First-principles data

| Crystal | Symmetry | System | experiment | Functional | Remark | Result |
|---|---|---|---|---|---|---|
| K4Na2PBi | P-6m2 | - | - | WC | doubtful: the gap is so narrow that the bands may be crossed or inverted | calculated energy gap 0.1 eV |
| hexagonal SrCsSb | P6₃/mmc, No. 194 | - | - | HSE12 | - | calculated energy gap 1.2 eV |
| hexagonal Al₂Li₃La | P6/mmm, No. 191 | - | - | DFT-r2SCAN | doubtful | V/N 21 A^3/atom |
| tetragonal AuNi₂Ti | P4/mmm, No. 123 | - | - | DFT-r2SCAN | - | ρ 11.30 g/cm³; avg. NN distance rNN 2.611 angstrom; a-axis lattice constant 3.941 angstrom; c-axis length 3.427 angstrom; ⟨dNN⟩ (Au site, 12-fold coordination) 2.670 angstrom |
| triclinic C₁₈H₁₀Cl₂O₂Te₂ | P-1, No. 2 | - | - | HSE06+D3 | - | calculated energy gap 1.6 eV |
| Ag3Mn3VS8 | R-3m | - | - | DFT-PBEsol | - | magnetization M 0.8 μB per atom |
| orthorhombic FeCr | Pmma, No. 51 | - | Fe0.5Cr0.5 (alloy, Im-3m): saturation moment per atom 0.93 μB (saturation magnetisation at 0 K) | DFT-PBEsol | - | magnetization M 0.1 μB per atom |
| GeH3Cl | Cmc21 | - | - | rVV10 | doubtful | directional harmonic mean hole mass ⟨1/mh*⟩⁻¹ 1.322 m0 |
| MgMn2SeTe2 | Immm | - | - | HSEsol | not the ground state | max. atomic spin moment ms 4.593 Bohr magnetons |
| rhombohedral Mn₃CdSe₂Te₂ | R3m, No. 160 | under 1 GPa pressure | - | DFT-PBEsol | not the ground state | DOS near EF (about ±0.2 eV) 0.403 states/eV per atom; spin polarization P close to the Fermi level -53.61 %; max. atomic spin moment ms 4.319 Bohr magnetons |
| monoclinic FeCu₄Si₂S₇ | C2, No. 5 | - | - | WC | not the ground state | max. atomic spin moment ms 3.333 Bohr magnetons |
| GeI3 | R-3 | -3% biaxial strain in the (10-10) plane | - | PBEsol+D3 | - | calculated lowest direct bandgap 1.432 eV |
| tetragonal Ag₃Au₄Pd | I4/mmm, No. 139 | +1.2% (001) biaxial strain | - | DFT-PBEsol | - | DOS near EF (about ±0.2 eV) 0.307 states/eV per atom; strain energy per atom 1.380 meV per atom; half-trace of the in-plane stress tensor (compression negative) 1.051 GPa |
| monoclinic PbCd₃S₂Te₂ | Pm, No. 6 | - | - | DFT-HSE06 | - | ⟨dNN⟩ (Pb site, 4-fold coordination) 2.976 angstrom |
| monoclinic PS₂ | C2/m, No. 12 | - | - | HSE06+D3 | - | calculated energy gap 1.6 eV |
| tetragonal In₃Sc₄N₇ | I4mm, No. 107 | - | - | DFT-HSE06 | - | V/N 12 A^3/atom |